DFT results

r2SCAN+U gives Ca2GaMoO6 in P2_1/c (remark: without LO-TO splitting) a maximum zone-center phonon frequency (no LO-TO splitting) of 799 cm⁻¹.
r²SCAN gives SrLa2S2F4 in I4/mmm (remark: without LO-TO splitting) a maximum zone-center phonon frequency (no LO-TO splitting) of 380 cm⁻¹.
r²SCAN predicts that K2SrV4O12 in P4/nbm (remark: without LO-TO splitting) has a maximum zone-center phonon frequency (no LO-TO splitting) of 997 cm⁻¹.
r2SCAN+U predicts that InV2O6 in C2 (remark: has imaginary modes; without LO-TO splitting) has a maximum zone-center phonon frequency (no LO-TO splitting) of 742 cm⁻¹.
r²SCAN predicts that ordered Mg2.5Zn0.5N2 in Pmmn (remark: without LO-TO splitting) has a maximum zone-center phonon frequency (no LO-TO splitting) of 626 cm⁻¹.
r²SCAN gives SrUO4 in R-3m (remark: without LO-TO splitting) a maximum zone-center phonon frequency (no LO-TO splitting) of 688 cm⁻¹.
r2SCAN+U+rVV10 gives V2Te2O7F2 in P-1 (remark: without LO-TO splitting) a maximum zone-center phonon frequency (no LO-TO splitting) of 981 cm⁻¹.
r2SCAN+U predicts that Ca2ZrWO6 in P21/c (remark: without LO-TO splitting) has a maximum zone-center phonon frequency (no LO-TO splitting) of 778 cm⁻¹.
r2SCAN+rVV10 gives Li2CeBr6 in P-31m (remark: without LO-TO splitting) a maximum zone-center phonon frequency (no LO-TO splitting) of 256 cm⁻¹.
r²SCAN gives Cu2ZrTe2S in C2/m (remark: without LO-TO splitting) a maximum zone-center phonon frequency (no LO-TO splitting) of 307 cm⁻¹.
r2SCAN+U gives Co5RhO8 in R-3m (remark: without LO-TO splitting) a maximum zone-center phonon frequency (no LO-TO splitting) of 676 cm⁻¹.
r2SCAN+U gives RbCrV2O7 in P2/c (remark: without LO-TO splitting) a maximum zone-center phonon frequency (no LO-TO splitting) of 1043 cm⁻¹.
r2SCAN+U predicts that CoPtIrO6 in P-31c (remark: without LO-TO splitting) has a maximum zone-center phonon frequency (no LO-TO splitting) of 650 cm⁻¹.
r2SCAN+rVV10 predicts that C10H8MnO6 in C2/c (remark: without LO-TO splitting) has a maximum zone-center phonon frequency (no LO-TO splitting) of 3209 cm⁻¹.
r2SCAN+U predicts that K2UBr5 in Pnma (remark: without LO-TO splitting) has a maximum zone-center phonon frequency (no LO-TO splitting) of 159 cm⁻¹.
r2SCAN+U+rVV10 gives MnF5 in Pnma (remark: has imaginary modes; without LO-TO splitting) a maximum zone-center phonon frequency (no LO-TO splitting) of 773 cm⁻¹.
r2SCAN+U predicts that Mg6FeO8 in Fm-3m (remark: without LO-TO splitting) has a maximum zone-center phonon frequency (no LO-TO splitting) of 603 cm⁻¹.
r²SCAN gives La2ScTaO7 in Imma (remark: without LO-TO splitting) a maximum zone-center phonon frequency (no LO-TO splitting) of 836 cm⁻¹.
r2SCAN+rVV10 predicts that Ba6PN2F3 in C2/m (remark: has imaginary modes; without LO-TO splitting) has a maximum zone-center phonon frequency (no LO-TO splitting) of 339 cm⁻¹.
r²SCAN gives ScNi2Al in Fm-3m (remark: without LO-TO splitting) a maximum zone-center phonon frequency (no LO-TO splitting) of 316 cm⁻¹.
r2SCAN+U gives ScAlV2O6 in P1 (remark: without LO-TO splitting) a maximum zone-center phonon frequency (no LO-TO splitting) of 674 cm⁻¹.
r²SCAN gives MnV2Se2S2 in C2/m (remark: without LO-TO splitting) a maximum zone-center phonon frequency (no LO-TO splitting) of 317 cm⁻¹.
r2SCAN+rVV10 gives NaMnBi in P4/nmm (remark: without LO-TO splitting) a maximum zone-center phonon frequency (no LO-TO splitting) of 198 cm⁻¹.
r²SCAN gives GdPd2Si2 in I4/mmm (remark: without LO-TO splitting) a maximum zone-center phonon frequency (no LO-TO splitting) of 427 cm⁻¹.
r²SCAN gives TaNbO5 in Pnma (remark: has imaginary modes; without LO-TO splitting) a maximum zone-center phonon frequency (no LO-TO splitting) of 1021 cm⁻¹.
PBEsol+U predicts that NiWO4 in P2/c (remark: without LO-TO splitting) has a maximum zone-center phonon frequency (no LO-TO splitting) of 880 cm⁻¹. Measurements on it find a highest zone-centre phonon of 892 cm⁻¹ (monoclinic wolframite, single crystal, 300 K, polarized Raman scattering).
r2SCAN+rVV10 gives BiInTe3 in P2_1/m (remark: without LO-TO splitting) a maximum zone-center phonon frequency (no LO-TO splitting) of 209 cm⁻¹.
r²SCAN predicts that MgZn2O3 in Imm2 (remark: without LO-TO splitting) has a maximum zone-center phonon frequency (no LO-TO splitting) of 545 cm⁻¹.
r²SCAN predicts that SrInNbO5 in C2/c (remark: has imaginary modes; without LO-TO splitting) has a maximum zone-center phonon frequency (no LO-TO splitting) of 851 cm⁻¹.
r²SCAN predicts that AgAsO3 in R-3 (remark: without LO-TO splitting) has a maximum zone-center phonon frequency (no LO-TO splitting) of 725 cm⁻¹.
r²SCAN predicts that BaYAgO3 in P2_1/m (remark: without LO-TO splitting) has a maximum zone-center phonon frequency (no LO-TO splitting) of 583 cm⁻¹.
r²SCAN gives Ca2AlGeP in P2_1/m (remark: without LO-TO splitting) a maximum zone-center phonon frequency (no LO-TO splitting) of 378 cm⁻¹.